DFT results

compound	space group	system	theory	remark	result	measured
Hf3S5	P-1	-	r2SCAN+rVV10	-	density ρ 7.01 g/cm³; formation energy ΔEcp relative to the most competing phases -3 meV/atom; cohesive energy (E_coh) 6.23 eV/atom; density of states at the Fermi level 0.26 per eV per atom	-
Cu2IrO4	Imma	-	DFT-r2SCAN	-	computed band gap 0.00 eV	-
Th3IrO4H5	P4/mbm	-	r2SCAN+rVV10	-	total magnetic moment per atom 0.00 Bohr magnetons per atom	-
K2BaGd2O5	R3m	-	DFT-HSE06	-	computed minimum direct band gap 4.48 eV	-
FeCrO3	R-3	-	r2SCAN+U	-	stabilisation energy of spiral magnetic order with respect to the lowest-energy collinear order 0.0 meV per magnetic atom; turn angle per unit length of the magnetic spiral 0 ° per nm; deviation from collinearity of the nearest mutually rotated spins in the spin spiral 0.00 deg; fraction of the spin-twist energy cost canceled by competing exchange interactions 0.00 %	-
Ge3MoO6	P-1	-	r2SCAN+U+rVV10	-	cell volume per atom 14.8 Å³/atom	-
LiFeAlH6	R3	(01-12) facet, NM calculation	DFT-r2SCAN	may be polar	surface energy per unit area 0.94 J/m^2	-
MnRuO4	I41md	-	DFT-HSE06	-	computed minimum direct band gap 1.40 eV	-
CuGaP	P3	-	r2SCAN+rVV10	-	total magnetic moment per atom 0.00 Bohr magnetons per atom	-
WN2	Fd-3m	-	DFT-r2SCAN	-	cell volume per atom 25.6 Å³/atom	WN2 (R-3m): volume 13.18 Å³/atom (diffraction)
copper(II) selenide (CuSe)	R-3m	-	r2SCAN+rVV10	-	total magnetic moment per atom 0.00 Bohr magnetons per atom	-
RbHg2O2	C2/m	-	DFT-r2SCAN	-	density ρ 6.06 g/cm³; formation energy ΔEcp relative to the most competing phases 54 meV/atom; cohesive energy (E_coh) 2.16 eV/atom	-
cadmium selenide (CdSe)	P3221	-	r2SCAN+rVV10	-	total magnetic moment per atom 0.00 Bohr magnetons per atom	-
YTaF8	I212121	-	r2SCAN+rVV10	-	density ρ 5.60 g/cm³; formation energy ΔEcp relative to the most competing phases 23 meV/atom; cohesive energy (E_coh) 5.86 eV/atom	-
ordered CdSn0.5Ge0.5P2	I-4	-	DFT-r2SCAN	-	bulk modulus B0 69 GPa	-
Mn7Rh8Sb	Pm-3m	-	r2SCAN+rVV10	-	largest atomic magnetic moment 3.85 μB; Js 1.60 T; spin polarization ratio at the Fermi energy (absolute value) 58 %; energetic preference for ferromagnetism over the lowest-lying alternative ordering 42 meV per magnetic atom	-
Li2Mg3BiSbTe	P3m1	-	r2SCAN+rVV10	-	bulk modulus B0 37 GPa	-
AgCd2AlS4	Cmmm	-	r2SCAN+rVV10	-	bulk modulus B0 87 GPa	-
LiMoAsS	P63mc	-	DFT-HSE06	-	computed minimum direct band gap 1.86 eV	-
K2CdO(O2)	Cc	-	r2SCAN+rVV10	-	density ρ 3.77 g/cm³; formation energy ΔEcp relative to the most competing phases 106 meV/atom; cohesive energy (E_coh) 3.10 eV/atom	-
Cu3HgMnAsO6	C2	-	r2SCAN+U	with spin-orbit coupling	formation energy ΔEcp relative to the most competing phases 122 meV/atom	-
B12OS	R3m	-	DFT-HSE06	-	computed minimum direct band gap 3.42 eV	-
BiAlRuTe5	Cm	-	r2SCAN+rVV10	-	E_f -0.23 eV/atom	-
Gd2SnO5	R-3m	-	r2SCAN+rVV10	-	largest atomic magnetic moment 6.82 μB; Js 0.00 T; energetic preference for ferromagnetism over the lowest-lying alternative ordering -4 meV per magnetic atom	-